DFT results

NaGaTe2 (No. 26) by r2SCAN (remark: without LO-TO splitting) → highest Γ-point phonon frequency 230 cm-1
FeAl(BO<sub>3</sub>)<sub>2</sub> (R-3) by r2SCAN+U (remark: without LO-TO splitting) → highest Γ-point phonon frequency 1249 cm-1
Mg<sub>4</sub>Te<sub>3</sub>S (P3m1) by r2SCAN+rVV10 (remark: without LO-TO splitting) → highest Γ-point phonon frequency 371 cm-1
Li<sub>2</sub>SrCa<sub>2</sub>Ge<sub>2</sub>Te<sub>4</sub>Se<sub>2</sub> (R-3m) by r2SCAN+rVV10 (remark: without LO-TO splitting) → highest Γ-point phonon frequency 334 cm-1
Cu<sub>2</sub>GaAlO<sub>4</sub> (P-3m1) by r2SCAN (remark: without LO-TO splitting) → highest Γ-point phonon frequency 793 cm-1
barium tellurite (R3m) by r2SCAN (remark: without LO-TO splitting) → highest Γ-point phonon frequency 643 cm-1; vs experiment: BaTeO3 (P21/m): highest zone-centre phonon = 750 cm⁻¹ (infrared absorption)
triclinic CuWO4 (P-1) by r2SCAN+U (remark: without LO-TO splitting) → highest Γ-point phonon frequency 906 cm-1; vs experiment: highest zone-centre phonon = 906 cm⁻¹ (single crystal, Raman scattering)
rutile GeO2 (P42/mnm) by B3LYP (remark: without LO-TO splitting) → highest Γ-point phonon frequency 835 cm-1; vs experiment: highest zone-centre phonon = 870 cm⁻¹ (rutile, B2g Raman)